Calculated properties

DFT-r2SCAN gives ordered MgHf₀.₅Ti₀.₅O₃ (R3) a unit cell dimension a of 5.165 angstrom, a c lattice constant of 13.96 angstrom, a theoretical density of 5.729 g/cm^3, an avg. NN distance rNN of 1.964 angstrom, a minimum first-shell distance around Hf of 1.998 angstrom and a distance from Hf to its farthest first-shell neighbor of 2.193 angstrom.

Experimentally, BeTe (zincblende, F-43m) at ambient pressure has a density of 5.09 g/cm³ (calculated (X-ray) density). DFT-r2SCAN gives BeTe (P4₂/mnm) (under an applied pressure of 4 GPa) a unit cell dimension a of 6.722 angstrom, a c lattice constant of 3.953 angstrom, a theoretical density of 5.080 g/cm^3, an avg. NN distance rNN of 2.379 angstrom, a minimum first-shell distance around Te of 2.379 angstrom and a distance from Te to its farthest first-shell neighbor of 2.430 angstrom.

Experimentally, unstrained SiO2 (α-quartz, P3121) has a = 4.91, c = 5.4 Å. Experimentally, unstrained SiO2 (β-quartz (low-temperature, trigonal), P3121) has a density of 2.65 g/cm³ (298 K). DFT-r2SCAN predicts that α-quartz SiO₂ (under uniaxial strain of +0.5% in the [0001] direction) has a unit cell dimension a of 4.918 angstrom, a c lattice constant of 5.444 angstrom, a theoretical density of 2.625 g/cm^3, an avg. NN distance rNN of 1.612 angstrom, a minimum first-shell distance around Si of 1.612 angstrom and a distance from Si to its farthest first-shell neighbor of 1.616 angstrom.

Experiment gives TaTl3S4 (I-43m) a = 7.67 Å (diffraction). DFT-r2SCAN predicts that TaTl₃S₄ (I4̄3m) has a unit cell dimension a of 7.747 angstrom, a theoretical density of 6.589 g/cm^3 and an avg. NN distance rNN of 2.610 angstrom.

DFT-r2SCAN predicts that ZrCoNiZn (F-43m) (-0.5% uniaxial strain along [111]) has a unit cell dimension a of 6.014 angstrom, a theoretical density of 8.376 g/cm^3, an avg. NN distance rNN of 2.591 angstrom, a minimum first-shell distance around Zn of 2.588 angstrom, a distance from Zn to its farthest first-shell neighbor of 2.609 angstrom and a strain averaged over the two transverse directions of 0.147 %.

DFT-r2SCAN gives Zn6S2TeSe3 (P1) a unit cell dimension a of 6.909 angstrom, a lattice parameter b of 6.917 angstrom, a c lattice constant of 6.917 angstrom, a theoretical density of 5.048 g/cm^3, an avg. NN distance rNN of 2.393 angstrom and a minimum first-shell distance around Te of 2.592 angstrom.

r2SCAN+D3(BJ) predicts that HfZrSnS6 (R3) has a unit cell dimension a of 6.343 angstrom, a c lattice constant of 17.77 angstrom, a theoretical density of 4.673 g/cm^3, an avg. NN distance rNN of 2.554 angstrom, a minimum first-shell distance around Sn of 2.568 angstrom and a distance from Sn to its farthest first-shell neighbor of 2.568 angstrom.

DFT-r2SCAN gives AlZnSbTe (R3m) (under uniaxial strain of -1% in the [11̄00] direction) a unit cell dimension a of 4.320 angstrom, a c lattice constant of 21.32 angstrom, a theoretical density of 4.909 g/cm^3, an avg. NN distance rNN of 2.636 angstrom, a minimum first-shell distance around Sb of 2.614 angstrom and a distance from Sb to its farthest first-shell neighbor of 2.652 angstrom.

DFT-r2SCAN predicts that ordered In₀.₅Al₀.₅As₀.₇₅Sb₀.₂₅ (R3m) has a unit cell dimension a of 4.238 angstrom, a c lattice constant of 41.84 angstrom, a theoretical density of 4.824 g/cm^3 and an avg. NN distance rNN of 2.546 angstrom.

DFT-r2SCAN predicts that PbCs₂Br₄ (C2/m) (biaxially strained by +1% in the (010) plane) has a unit cell dimension a of 14.15 angstrom, a lattice parameter b of 4.594 angstrom, a c lattice constant of 9.698 angstrom, a theoretical density of 4.598 g/cm^3, an avg. NN distance rNN of 3.232 angstrom and a minimum first-shell distance around Pb of 3.039 angstrom.

DFT-r2SCAN predicts that SnNbHf (I4/mmm) has a unit cell dimension a of 4.052 angstrom, a c lattice constant of 15.26 angstrom, a theoretical density of 10.34 g/cm^3 and an avg. NN distance rNN of 2.890 angstrom.

DFT-PBEsol predicts that CrMoV₂ (Cmmm) has a unit cell dimension a of 4.181 angstrom, a lattice parameter b of 4.188 angstrom, a c lattice constant of 5.929 angstrom, a theoretical density of 7.991 g/cm^3, an avg. NN distance rNN of 2.545 angstrom and a mean interatomic distance between chromium and its 8 nearest neighbouring atoms of 2.528 angstrom.

DFT-HSE06 gives BaSbO₃ (R3̄) a unit cell dimension a of 5.996 angstrom, a c lattice constant of 14.62 angstrom, a theoretical density of 6.723 g/cm^3, an avg. NN distance rNN of 2.188 angstrom and a mean interatomic distance between antimony and its 6 nearest neighbouring atoms of 2.125 angstrom.

r2SCAN+rVV10 predicts that SnHgSe (Cmme) has a unit cell dimension a of 5.912 angstrom, a lattice parameter b of 6.007 angstrom, a c lattice constant of 8.952 angstrom, a theoretical density of 8.322 g/cm^3, an avg. NN distance rNN of 2.827 angstrom and a minimum first-shell distance around Hg of 2.956 angstrom.

DFT-r2SCAN predicts that Al₂PtSr (R3̄m) has a unit cell dimension a of 4.312 angstrom, a c lattice constant of 17.16 angstrom, a theoretical density of 6.068 g/cm^3 and an avg. NN distance rNN of 2.754 angstrom.

As measured, NiTiGe (Pnma) has a = 6.244, b = 3.747, c = 7.147 Å (powder, experimental cell quoted from ICSD 53862, on the paper's own axes). As measured, unstrained NiTiGe (NiTiSi type, Pnma) has a density of 7.11 g/cm³ (293 K, X-ray density, X-ray diffraction). DFT-r2SCAN predicts that NiTiGe (Pnma) (under uniaxial strain of -2% in the [010] direction) has a unit cell dimension a of 6.270 angstrom, a lattice parameter b of 3.650 angstrom, a c lattice constant of 7.139 angstrom, a theoretical density of 7.285 g/cm^3, an avg. NN distance rNN of 2.425 angstrom and a minimum first-shell distance around Ge of 2.342 angstrom.